Simulation summary

crystal; symmetry; functional; bulk modulus B0 [GPa]; observed
scheelite-type CaWO4; -; BLYP; 69; bulk modulus 78 GPa
Sr; #225; vdW-DF-cx; 12; bulk modulus 12 GPa